DFT results

| Compound | Symmetry | System | Functional | Remark | Result | experimental value |
|---|---|---|---|---|---|---|
| Al2Si2SO5 | Cm | - | r2SCAN | - | energy of formation -2.53 eV per atom | - |
| ordered Sn0.25Si0.25Ge0.5 | Pm | point defect Vac_Ge^{0} (next to 2 Si and 2 Sn), 32-atom cell, μi = μi(pure element) | PBEsol | - | defect formation energy 1.57 eV | - |
| CdMg2Se3 | Cc | point defect I_Se (site 2 of 3), 1/18 substitution | HSE06 | doubtful: it includes the strain energy of another functional's geometry | substitution energy 2.13 eV | - |
| BiSc7O4S8 | I4mm | - | LDA | doubtful: it includes the strain energy of another functional's geometry | energy of formation -2.45 eV per atom | - |
| AlGa2Sb3 | Pmm2 | point defect Ga_Sb^{0} (site 1 of 4), 24-atom cell, μi = μi(pure element) | HSE06 | doubtful: it includes the strain energy of another functional's geometry | defect formation energy 2.06 eV | - |
| PbSnSSe | Pm | sheet, 2 layers | rVV10 | - | calculated smallest direct gap 0.393 eV | - |
| (001) BiSn2Au6 surface | C2/c | 3.5 Å slab | HSE06 | - | calculated band gap 0.00 eV | - |
| Cu2CeLiP2 | - | thin film exposing the (11-20) face, thickness ≈ 8 Å, Y substituted for the outermost Ce | HSE06 | doubtful | calculated band gap 0.46 eV | - |
| NbCoNiAl | F-43m | (110) surface, 8.3 Å film | r2SCAN | - | density of states within about 0.2 eV of the Fermi level 0.572 states/eV per atom; spin polarisation near the Fermi level 2.24 %; largest spin moment on one atom 1.425 μB | - |
| (100) Co3Fe4 surface | I4/mmm | 4.2 Å slab | HSE06 | doubtful: it includes the strain energy of another functional's geometry | surface energy 2.71 J/m² | - |
| (100) AgAu3 surface | I4/mmm | 6.1 Å slab | PET-MAD-S 1.6 (machine-learned potential) | - | surface energy 1.04 J/m² | - |
| ordered PbSn2S1.5Se1.5 | P2/m | - | PBEsol | - | calculated gap between filled and empty levels 0.000 eV | - |
| AuInBaGe2 | I4mm | point defect Vac_Au^{0}, cell size N_atoms = 25 | r2SCAN+SOC | - | density of states within about 0.4 eV of the Fermi level 0.377 states/eV per atom | - |
| WNb | P4/nmm | point defect Nb_W^{0}, cell size N_atoms = 32 | HSE06 | - | density of states within about 0.4 eV of the Fermi level 0.636 states/eV per atom | - |
| (010) CuCo3Nb2 surface | Ama2 | 8.2 Å slab | HSE06 | doubtful: it includes the strain energy of another functional's geometry | surface energy 2.27 J/m² | - |
| Ni5Pt4 | - | thin film exposing the (100) face, film thickness ~8 Å, {110}-oriented with respect to the parent cubic axes, Cu in place of the outermost Ni | HSEsol | doubtful: the cells may be in different spin or electronic states, so their differences needn't come from the stated change | density of states within about 0.2 eV of the Fermi level 0.265 states/eV per atom; spin polarisation near the Fermi level 26.03 %; largest spin moment on one atom 1.266 μB | - |
| Mg3Y3PdGa2 | P31m | neutral Ga-on-Mg antisite, 27-atom cell, from the pure elements | r2SCAN | - | defect formation energy -0.68 eV | - |
| KGeTe3 | P-1 | Rb substituting for K, 1 in 6 | PET-MAD-S 1.6 (machine-learned potential) | - | substitution energy -0.09 eV | - |
| cesium dibromoiodide | R-3m | - | HSE06 | - | calculated band gap 3.02 eV | - |
| PdRb2BrCl2I | Amm2 | - | HSE06 | - | density 3.527 g/cm³; mean distance to the nearest neighbour 2.695 Å; lattice constant a 4.579 Å; lattice constant b 11.54 Å; lattice constant c 9.895 Å; mean distance from Cl to its nearest neighbour 2.313 Å | - |
| (001) hafnium disulfide surface | Fd-3m | 7.7 Å slab | r2SCAN+D3(BJ) | - | electron affinity 4.95 eV | - |
| (100) Sr2Ca2SbBiO surface | I4mm | 9.5 Å slab | HISS+SOC | - | calculated smallest direct gap 0.290 eV | - |
| ordered W2.5Mo0.5Al | P-4m2 | - | LDA | - | calculated band gap 0.00 eV | - |
| NbSe2 | P63/mmc | Sc substituting for Nb (site 2 of 2), 1 in 12 | rev-vdW-DF2 | - | density of states within about 0.4 eV of the Fermi level 0.603 states/eV per atom | - |
| Cs2KIrH6 | Fm-3m | neutral K-on-Cs antisite, 40-atom cell, from the pure elements | HSE06 | doubtful: it includes the strain energy of another functional's geometry | defect formation energy -0.04 eV | - |
| V2Hf3Se9Te | P3m1 | - | rVV10 | - | lattice constant a 3.708 Å; lattice constant c 30.82 Å | - |
| ordered Hg0.25Zn0.75Se0.0625S0.9375 | Cm | - | WC | - | calculated widest gap near the Fermi level 0.959 eV; calculated gap between filled and empty levels 0.959 eV | - |
| L12 Pt3Cr | Pm-3m | - | r2SCAN | - | volume 14.8 Å³ per atom | volume = 14.52 Å³/atom (diffraction) |
| (001) In2NiY surface | Cmcm | 3.6 Å slab | r2SCAN | - | mean distance to the nearest neighbour 2.699 Å; distance between the film's outermost nuclei 2.863 Å; shortest distance between two atoms 2.664 Å | - |
| RhIrLaAs2 | P4/nmm | - | vdW-DF-cx | - | density of states within about 0.2 eV of the Fermi level 0.704 states/eV per atom | - |
| ordered Cd0.375Zn0.625O | P3m1 | point defect Ni_Zn (site 5 of 5), 1/15 substitution | r2SCAN | doubtful: the run may have ended in a false, metastable or unconverged electronic or spin state | substitution energy 1.94 eV | - |
| Zn9Hf2Sc | C2/m | - | SevenNet-0 (machine-learned potential) | - | lowest optical phonon at the zone centre (negative if imaginary) -44.34 cm⁻¹ | - |